Computed values

- Mo2WC3 in R32: PET-MAD-S 1.6 (machine-learned potential) transverse speed of sound in a polycrystal 4.029 km/s, elastic Debye temperature 608.8 K
- Bi7AsSe4 in P3m1, neutral As-on-Bi antisite (site 2 of 7), 36-atom cell, from the pure elements: PET-OMAD-S (machine-learned potential) formation energy 0.20 eV
- Na2Ti2Sb2O in I4/mmm, Li(Na), 1-in-10 replacement: GGA-PBEsol density of states within about 0.4 eV of the Fermi level 0.487 states/eV per atom
- HfSi2N4 in Pm: GGA-PBE (remark: doubtful) formation energy -1.09 eV per atom
- lithium disulfide (LiS) in P-62m: GGA-PBEsol density 1.967 g/cm³, mean distance to the nearest neighbour 2.363 Å, lattice constant a 6.795 Å, lattice constant c 4.941 Å, mean distance from Li to its 6 nearest neighbours 2.587 Å
- Mg2CdHgI8 in Pm: revPBE+D3 mean electron effective mass 0.41 electron masses
- iron (Fe) in Fm-3m: GGA-PBEsol (remark: doubtful) volume 9.8 Å³ per atom [measured: Fe (Im-3m): volume = 11.78 Å³/atom (diffraction)]
- copper indium telluride (CuInTe2) in I-42d: GGA-PBEsol lattice constant a 6.187 Å, lattice constant c 12.40 Å, density 6.067 g/cm³, mean distance to the nearest neighbour 2.623 Å, shortest distance between two atoms 2.559 Å [measured: a = 6.179, c = 12.36 Å, density = 6.1 g/cm³ (chalcopyrite)]
- BiSbSTe2, neutral Va(S) (next to 2 Bi and 4 Sb) in a sheet, 20 atoms per supercell: GGA-PBEsol height between the outermost atoms 6.830 Å, mean outward shift of the defect site's first shell of neighbours -0.099 Å, largest shift of a host atom 0.170 Å
- L12 NiPt3 in Pm-3m, Mn(Ni), 1-in-8 replacement: r²SCAN density of states within about 0.4 eV of the Fermi level 1.112 states/eV per atom, spin polarisation near the Fermi level -35.35 %, largest spin moment on one atom 3.975 μB
- rock-salt KCl in Fm-3m, Se substituting for Cl, 1 in 16: GGA-PBE net spin moment of the cell 1 μB, largest spin moment on one atom 0.933 μB
- Ga2Al2SbAs3 in Pm: GGA-PBE (remark: doubtful: the gap is so narrow that the bands may be inverted) hole mass (harmonic mean over directions) 0.080 m_e
- ZrTi2PtSi4 in Pm, Al(Si) (site 1 of 4), 1-in-16 replacement: optB88-vdW density of states within about 0.4 eV of the Fermi level 0.591 states/eV per atom
- (100) WGeSi surface in C2/m, 4.0 Å thick: r²SCAN calculated band gap 0.00 eV
- Si2GeSn in R3m, P(Si) (next to 1 Ge and 3 Sn), 1-in-14 replacement: r2SCAN+SOC (remark: doubtful: it includes the strain energy of another functional's geometry) substitution energy 0.09 eV
- ScIn2AlN4 in P2/m: GGA-PBEsol lattice constant a 5.468 Å, lattice constant b 3.173 Å, lattice constant c 5.481 Å, density 6.622 g/cm³, mean distance to the nearest neighbour 2.185 Å, β of the conventional cell 109.4 °